Calculated properties

| Formula | Symmetry | Case | Functional | Remark | Result | measured |
|---|---|---|---|---|---|---|
| RuWO5 | Amm2, No. 38 | (100)-plane biaxial strain: -0.75% | PBEsol | - | average volume per atom 12.6 A^3/atom | - |
| AgAl | P2_13, No. 198 | - | PBEsol | - | average volume per atom 16.4 A^3/atom | AgAl (R-3m): volume 17.18 Å³/atom (diffraction) |
| Ca2TiCrO6 | P4/mmm, No. 123 | - | PBEsol | - | magnetic moment per atom 0.20 μB per atom | - |
| Pt2Ni2Ga3Al3 | Pm, No. 6 | (001)-plane biaxial strain: +1.5% | PBE | - | maximum first-shell Ni–neighbour separation r_max 2.924 Å; out-of-plane strain ε⊥ for the (001) orientation -1.233 % | - |
| InGaSe2 | I222, No. 23 | - | rSCAN | doubtful: it includes the strain energy of another functional's geometry | formation energy from the elements -0.51 eV atom⁻¹ | - |
| Pb3SeTe2 | P-3m1, No. 164 | pressure: 3 GPa | PBE | - | lattice parameter along the a axis 4.462 Å; c-axis length 10.92 Å; D_calc 8.427 g cm⁻³; average nearest-neighbor distance 3.133 Å; smallest first-neighbour distance of lead 3.067 Å; maximum first-shell Pb–neighbour separation r_max 3.202 Å | - |
| Ge7Sn | P3m1, No. 156 | +3% biaxial strain in (0001), no Poisson relaxation | PBE | - | calculated band gap 0.00 eV | Ge7Sn (alloy, Fd-3m): band gap 0.46 eV (film, 295 K, photoluminescence peak) |
| Sc2PBr | P4/mmm, No. 123 | pressure: 8 GPa | PBEsol | without LO-TO splitting | ω_max(Γ) 261 cm-1 | - |
| Ge2AsP | - | sheet, +4.5% biaxial strain in its plane | PBE | - | average nearest-neighbor distance 2.452 Å; vertical height h between the lowest and highest atoms 4.866 Å; smallest first-neighbour distance of arsenic 2.504 Å; maximum first-shell As–neighbour separation r_max 2.558 Å | - |
| CaSrNF | R3m, No. 160 | (0001)-plane biaxial strain: -0.5% | PBEsol | without LO-TO splitting | ω_max(Γ) 459 cm-1 | - |
| HfGeO4 | Cmmm | -1.5% biaxial strain in the (001) plane | SevenNet-l3i5 (machine-learned potential) | - | average volume per atom 11.0 A^3/atom | unstrained HfGeO4 (I41/a): volume 10.34 Å³/atom (diffraction) |
| alpha-trisilicon tetranitride | P31c, No. 159 | - | PET-OMat-S+D3(BJ) (machine-learned potential) | - | average volume per atom 10.5 A^3/atom | volume 10.49 Å³/atom (diffraction) |
| AgMn4O8 | R-3m, No. 166 | - | PBEsol | - | formation energy from the elements -1.53 eV atom⁻¹ | - |
| Cs2HgBiF6 | Fm-3m, No. 225 | pressure: 3 GPa | PBEsol | - | average volume per atom 20.5 A^3/atom | - |
| MgZnO2 | R-3m, No. 166 | -1% uniaxial strain parallel to [0001] | PBEsol | - | calculated smallest direct gap 2.942 eV | MgZnO2 (alloy, P63mc): band gap 4.5 eV (film) |
| In4GaAs2Sb3 | Cm, No. 8 | +1.5% biaxial strain in (100), no Poisson relaxation | PET-OMAD-S (machine-learned potential) | - | strain-induced change in total energy 4.633 meV atom⁻¹; mean in-plane stress σ∥ (positive = tensile) 1.557 GPa | - |
| Ti2TaWN4 | P3m1, No. 156 | (0001)-plane biaxial strain: -3% | PBEsol | - | average volume per atom 9.5 A^3/atom | - |
| WZrSb2Cl2 | P-6m2, No. 187 | - | rev-vdW-DF2 | - | D_calc 7.177 g cm⁻³; average nearest-neighbor distance 2.706 Å; lattice parameter along the a axis 3.297 Å; c-axis length 14.48 Å; average of the 6 shortest interatomic distances from the Zr site 2.589 Å | - |
| Ni2HfTiO6 | R3, No. 146 | (0001)-plane biaxial strain: +0.8% | r2SCAN | - | calculated band gap 2.38 eV | - |
| InGa2N3 | Cm, No. 8 | (001)-plane biaxial strain: +1.5% | PBEsol | - | maximum first-shell N–neighbour separation r_max 2.162 Å; out-of-plane strain ε⊥ for the (001) orientation -0.875 % | - |
| InGaAsSb | Pmm2 | at 6 GPa | PBE | - | average volume per atom 26.9 A^3/atom | - |
| ReMoO6 | P6/mmm | - | r2SCAN | - | average volume per atom 14.6 A^3/atom | - |
| SnGeTe2 | P4/mmm, No. 123 | - | LDA | - | formation energy from the elements -0.12 eV atom⁻¹ | - |
| Ta4NbW3C4 | Pm, No. 6 | - | r2SCAN+rVV10 | doubtful: it includes the strain energy of another functional's geometry | formation energy from the elements -0.46 eV atom⁻¹ | - |
| Pb2SbBr | P3m1, No. 156 | (0001)-plane biaxial strain: -0.75% | r2SCAN | - | out-of-plane strain ε⊥ for the (0001) orientation 1.002 % | - |
| Ta2Nb3N5 | R-3m, No. 166 | pressure: 20 GPa | LAK | - | electronic DOS in a window of about ±0.2 eV centered on the Fermi energy 0.414 states/eV per atom | - |
| HfCrN2 | P-3m1, No. 164 | - | PET-OMat-S (machine-learned potential) | - | average volume per atom 10.7 A^3/atom | - |
| V6Co6C | Fd-3m, No. 227 | - | PBE | - | lattice parameter along the a axis 10.57 Å | - |
| RuIr2VO8 | Cmm2 | on the lattice of RuIr2NbO8 | PBEsol | - | magnetic moment per atom 0.05 μB per atom | - |
| NiCr2S2O10 | P-1, No. 2 | - | PBE+U | - | average volume per atom 11.9 A^3/atom | - |
| SrCd2Ge2 | I4/mmm, No. 139 | - | r2SCAN | - | calculated band gap 0.00 eV | - |
| half-Heusler MgNiBi | - | - | r2SCAN | - | average volume per atom 19.8 A^3/atom | - |